Crystal	Space group	System	Functional	Remark	Result	experiment
D019 Fe3Ga	-	+3% isotropic strain within the (0001) plane	AM05	-	density of electronic states g(E) within roughly 0.2 eV on either side of the Fermi level 0.612 states/eV per atom; spin polarization ratio near the Fermi energy -31.63 %; highest spin magnetic moment among all atomic sites 2.231 μ_B	unstrained Fe3Ga (Fm-3m): ordered moment 2.5 μB (for Fe)
Tl2RuCl2Br4	C2/m	-0.75% biaxial strain in the (010) plane	SOGGA	-	density of electronic states g(E) within roughly 0.2 eV on either side of the Fermi level 0.529 states/eV per atom; spin polarization ratio near the Fermi energy -83.95 %; highest spin magnetic moment among all atomic sites 1.259 μ_B; elastic strain energy 0.341 meV atom⁻¹; average of the two in-plane principal stresses (tension taken as positive) -0.231 GPa	-
HfNi6Zn	P-6m2, no. 187	-	r2SCAN	-	density of electronic states g(E) within roughly 0.2 eV on either side of the Fermi level 0.867 states/eV per atom; spin polarization ratio near the Fermi energy -54.58 %; highest spin magnetic moment among all atomic sites 0.172 μ_B	-
CaRhPdGe2	I-4m2, no. 119	-	HSE06	-	density of electronic states g(E) within roughly 0.2 eV on either side of the Fermi level 0.449 states/eV per atom	-
In2Al2NAs3	Pmm2, no. 25	-	r2SCAN	-	density of electronic states g(E) within roughly 0.2 eV on either side of the Fermi level 0.021 states/eV per atom	-
Fe3Ir4Si	I4/mmm, no. 139	-	PBEsol+SOC	not the ground state	density of electronic states g(E) within roughly 0.2 eV on either side of the Fermi level 1.135 states/eV per atom; highest spin magnetic moment among all atomic sites 2.612 μ_B; magnitude of the largest atomic orbital magnetic moment 0.080 μ_B	-
Pd3IrTe6	Cm, no. 8	-	MS-PBEl	-	density of electronic states g(E) within roughly 0.2 eV on either side of the Fermi level 0.405 states/eV per atom	-
SrYMg4Pt2	Amm2	-1% uniaxial strain along [100]	r2SCAN	-	density of electronic states g(E) within roughly 0.2 eV on either side of the Fermi level 0.564 states/eV per atom; elastic strain energy 0.446 meV atom⁻¹; applied uniaxial stress (σ > 0 for tension) -0.632 GPa	-
VNi	P4/mmm, no. 123	-	HISS	-	density of electronic states g(E) within roughly 0.2 eV on either side of the Fermi level 0.540 states/eV per atom; average vF 5.758 10⁵ m/s; Hill shear modulus 92.70 GPa; Young's modulus E in the Hill approximation 246.3 GPa; elastic constant C11 458.8 GPa; elastic constant C12 106.9 GPa	-
Ti3SeTe5	P3m1, no. 156	-	LDA	-	density of electronic states g(E) within roughly 0.2 eV on either side of the Fermi level 0.487 states/eV per atom	-
Zr2GeC MAX phase	P63/mmc	+0.75% biaxial strain in the (0001) plane	r2SCAN	-	density of electronic states g(E) within roughly 0.2 eV on either side of the Fermi level 0.370 states/eV per atom; elastic strain energy 1.545 meV atom⁻¹; average of the two in-plane principal stresses (tension taken as positive) 1.998 GPa	-
Zr3Sn	Cmcm	-	r2SCAN	-	density of electronic states g(E) within roughly 0.2 eV on either side of the Fermi level 0.709 states/eV per atom	-
IrIn2	Fm-3m	-	LAK	-	density of electronic states g(E) within roughly 0.2 eV on either side of the Fermi level 0.475 states/eV per atom; average vF 8.507 10⁵ m/s	-
HgSe2	Fm-3m, no. 225	-	LDA	-	density of electronic states g(E) within roughly 0.2 eV on either side of the Fermi level 0.849 states/eV per atom; average vF 6.069 10⁵ m/s	-
CuCdGe2As4	I-4	-1.2% biaxial strain in the (001) plane	PBEsol	doubtful: the average over energy may be far from the value at the Fermi level itself, and can even change the other way	density of electronic states g(E) within roughly 0.2 eV on either side of the Fermi level 0.420 states/eV per atom	-
D022 niobium trialuminide	I4/mmm, no. 139	under biaxial strain of +2% in the (110) plane, other dimensions fixed	LDA (VWN)	-	density of electronic states g(E) within roughly 0.2 eV on either side of the Fermi level 0.173 states/eV per atom; average vF 2.822 10⁵ m/s	-
CrB-type scandium monosilicide	-	+2% isotropic strain within the (100) plane	HSE06	-	density of electronic states g(E) within roughly 0.2 eV on either side of the Fermi level 0.389 states/eV per atom; average vF 6.105 10⁵ m/s	-
Ti3S3Se2Te	P3m1, no. 156	-	HSE06+D3(BJ)	-	density of electronic states g(E) within roughly 0.2 eV on either side of the Fermi level 0.197 states/eV per atom	-
Nb2Ir3Zn	P4/mmm, no. 123	-	vdW-DF-cx	-	density of electronic states g(E) within roughly 0.2 eV on either side of the Fermi level 0.722 states/eV per atom	-
ruthenium monoboride	Immm, no. 71	-	SG4	-	density of electronic states g(E) within roughly 0.2 eV on either side of the Fermi level 0.293 states/eV per atom; average vF 6.400 10⁵ m/s	-
Y2PdAg	Fm-3m, no. 225	with the lattice vectors of Sc2PdAg	r²SCAN-L	-	density of electronic states g(E) within roughly 0.2 eV on either side of the Fermi level 0.702 states/eV per atom; average vF 5.090 10⁵ m/s	-
MgYNi4	F-43m	+2% uniaxial strain along [110]	PBEsol	-	density of electronic states g(E) within roughly 0.2 eV on either side of the Fermi level 0.864 states/eV per atom; elastic strain energy 2.658 meV atom⁻¹; applied uniaxial stress (σ > 0 for tension) 3.202 GPa	-
Au7Cu	I4/mmm, no. 139	-	r2SCAN	doubtful	density of electronic states g(E) within roughly 0.2 eV on either side of the Fermi level 0.249 states/eV per atom	-
TiAg2Al	P4/mmm, no. 123	-	r²SCAN+SOC	-	density of electronic states g(E) within roughly 0.2 eV on either side of the Fermi level 0.519 states/eV per atom; highest spin magnetic moment among all atomic sites 0.903 μ_B; magnitude of the largest atomic orbital magnetic moment 0.011 μ_B	-